Calculated properties

ordered PbS0.5Se0.25Te0.25 (I-42m, #121) (at the lattice parameters of Hg4S2SeTe) was studied in DFT-LDA, where its mean density of states in a window of roughly ±0.2 eV centred on EF equals 0.276 states/eV per atom.
Within GGA-PBEsol, Sc3Mn2Ag (P4/mmm, #123) is found to have a mean density of states in a window of roughly ±0.2 eV centred on EF of 1.141 states/eV per atom, a spin polarization ratio near the Fermi energy of -61.83 %, a modulus of rigidity (Hill average) of 37.42 GPa, a Young's modulus (Voigt–Reuss–Hill average) of 98.20 GPa, a C11 of 134.3 GPa and a C12 of 65.03 GPa.
BaCdCu2P2 (P-3m1, #164) (at the lattice parameters of BaMgCu2P2) was studied in HSE03, where its mean density of states in a window of roughly ±0.2 eV centred on EF equals 0.046 states/eV per atom.
Y2AlBN4 (P-6m2, #187) (at the lattice parameters of In2AlBN4) was studied in vdW-DF3-opt1, where its mean density of states in a window of roughly ±0.2 eV centred on EF equals 0.481 states/eV per atom.
Y3RhAgPdGa3 (P-6, #174) (uniaxially strained by +1.5% along [11-20], zero transverse strain) was studied in r2SCAN+D3(BJ), where its mean density of states in a window of roughly ±0.2 eV centred on EF equals 0.746 states/eV per atom, its strain energy equals 1.929 meV per atom and its uniaxial stress (tension positive) equals 2.011 GPa.
In experiments on Nd2CuO4 (I4/mmm), the ordered moment is 1.3 μB (for Nd, 0.4 K, neutron diffraction). Within r²SCAN, Nd2CuO4 (I4/mmm, #139) is found to have a mean density of states in a window of roughly ±0.2 eV centred on EF of 1.238 states/eV per atom, a spin polarization ratio near the Fermi energy of 93.45 % and a largest atomic spin magnetic moment of 2.627 Bohr magnetons.
beta-Cr2N (P-31m, #162) (+3% axial strain in the [1-100] direction) was studied in vdW-DF-cx, where its mean density of states in a window of roughly ±0.2 eV centred on EF equals 0.996 states/eV per atom.
Within HSE06+D3(BJ), EuRuAs (P4/nmm, #129) is found to have a mean density of states in a window of roughly ±0.2 eV centred on EF of 0.353 states/eV per atom, a spin polarization ratio near the Fermi energy of 14.11 %, a modulus of rigidity (Hill average) of 49.66 GPa, a Young's modulus (Voigt–Reuss–Hill average) of 124.4 GPa, a C11 of 195.7 GPa and a C12 of 57.83 GPa.
Within LAK, Sc2Au2Cd3 (R-3m, #166) (biaxially strained by -3.6% in the (0001) plane) is found to have a mean density of states in a window of roughly ±0.2 eV centred on EF of 0.429 states/eV per atom.
Within SCAN+rVV10, SnC (P-4m2) is found to have a mean density of states in a window of roughly ±0.2 eV centred on EF of 0.312 states/eV per atom.
Within GGA-PBEsol, MgSnZnSe3 (P3m1, #156) is found to have a mean density of states in a window of roughly ±0.2 eV centred on EF of 0.063 states/eV per atom.
Within GGA-PBEsol, Gd4BiSbS4 (P4/mmm, #123) is found to have a mean density of states in a window of roughly ±0.2 eV centred on EF of 0.562 states/eV per atom, a spin polarization ratio near the Fermi energy of 0.34 % and a largest atomic spin magnetic moment of 6.906 Bohr magnetons.
W2SnTe4Se2 (P3m1, #156) was studied in OFR2, where its mean density of states in a window of roughly ±0.2 eV centred on EF equals 0.160 states/eV per atom.
Within GGA-PBEsol, ordered Ta0.2Nb0.8N (R-3m, #166) (under 1.5 GPa pressure) is found to have a mean density of states in a window of roughly ±0.2 eV centred on EF of 0.456 states/eV per atom.
Within HSE12s, Pt8Ag (I4/mmm, #139) is found to have a mean density of states in a window of roughly ±0.2 eV centred on EF of 0.887 states/eV per atom.
Within vdW-DF-cx, Ag8Cu (P-3m1) is found to have a mean density of states in a window of roughly ±0.2 eV centred on EF of 0.272 states/eV per atom.
Within r2SCAN+rVV10, Cu2NiSn (P4/mmm, #123) is found to have a mean density of states in a window of roughly ±0.2 eV centred on EF of 0.413 states/eV per atom and a Fermi-surface average of vF of 7.497 10⁵ m/s.
WMoRuNi (Pmm2, #25) (uniaxially strained by +1.6% along [010], zero transverse strain) was studied in GGA-PBEsol, where its mean density of states in a window of roughly ±0.2 eV centred on EF equals 0.970 states/eV per atom, its Fermi-surface average of vF equals 3.470 10⁵ m/s, its strain energy equals 5.135 meV per atom and its uniaxial stress (tension positive) equals 7.690 GPa.
Within SCAN, L10 TiRh ([100]–[001] shear strain: +4.5%) is found to have a mean density of states in a window of roughly ±0.2 eV centred on EF of 1.048 states/eV per atom, a Fermi-surface average of vF of 3.747 10⁵ m/s, a strain energy of 4.962 meV per atom and a shear stress σs of 2.616 GPa.
Ba2IrAl (R3m, #160) was studied in r²SCAN, where its mean density of states in a window of roughly ±0.2 eV centred on EF equals 0.993 states/eV per atom, its Fermi-surface average of vF equals 2.447 10⁵ m/s, its modulus of rigidity (Hill average) equals 5.04 GPa, its Young's modulus (Voigt–Reuss–Hill average) equals 13.94 GPa, its C11 equals 47.59 GPa and its C12 equals 29.42 GPa.
Within GGA-PBEsol, Mg2Pd6B (Fm-3m, #225) (+3% axial strain in the [110] direction) is found to have a mean density of states in a window of roughly ±0.2 eV centred on EF of 0.373 states/eV per atom, a strain energy of 5.852 meV per atom and a uniaxial stress (tension positive) of 4.185 GPa.
Within HSE, V2Ga (Cmcm, #63) is found to have a mean density of states in a window of roughly ±0.2 eV centred on EF of 0.506 states/eV per atom.
Within WC, TiTa2Ge2 (P4/mbm) (+4.5% shear strain between [001] and [100]) is found to have a mean density of states in a window of roughly ±0.2 eV centred on EF of 0.346 states/eV per atom.
Within r²SCAN, Cu3Se2 (R32, #155) (under 12 GPa pressure) is found to have a mean density of states in a window of roughly ±0.2 eV centred on EF of 0.763 states/eV per atom.
Cd3LaZr2 (P4/mmm) was studied in GGA-PBEsol, where its mean density of states in a window of roughly ±0.2 eV centred on EF equals 0.990 states/eV per atom.
Within optB88-vdW, Ru3Ir2Si5 (C2/m, #12) is found to have a mean density of states in a window of roughly ±0.2 eV centred on EF of 0.195 states/eV per atom.
Within r²SCAN, NiRu (Pm-3m, #221) (at the lattice parameters of NiFe) is found to have a mean density of states in a window of roughly ±0.2 eV centred on EF of 0.984 states/eV per atom, a Fermi-surface average of vF of 4.952 10⁵ m/s and a largest atomic spin magnetic moment of 0.000 Bohr magnetons.
Within MS1, Zr2BC (Cmcm) is found to have a mean density of states in a window of roughly ±0.2 eV centred on EF of 0.330 states/eV per atom.
Mo4WAl (C2/m, #12) was studied in DFT-LDA, where its mean density of states in a window of roughly ±0.2 eV centred on EF equals 0.574 states/eV per atom.
FeCo3Ni4 (Immm) (+1.6% biaxial strain in the (100) plane) was studied in OFR2, where its mean density of states in a window of roughly ±0.2 eV centred on EF equals 1.005 states/eV per atom, its spin polarization ratio near the Fermi energy equals -71.74 % and its largest atomic spin magnetic moment equals 2.767 Bohr magnetons.
Within mBEEF, La2PdCuO6 (R-3, #148) (under biaxial strain of +3% in the (0001) plane, other dimensions fixed) is found to have a mean density of states in a window of roughly ±0.2 eV centred on EF of 0.510 states/eV per atom, a strain energy of 22.74 meV per atom and an average in-plane normal stress (+ tensile, − compressive) of 9.994 GPa.
Within GGA-PBEsol, Y2Hg2In (P4/mbm, #127) (biaxially strained by -3% in the (100) plane) is found to have a mean density of states in a window of roughly ±0.2 eV centred on EF of 0.656 states/eV per atom, a strain energy of 14.38 meV per atom and an average in-plane normal stress (+ tensile, − compressive) of -2.971 GPa.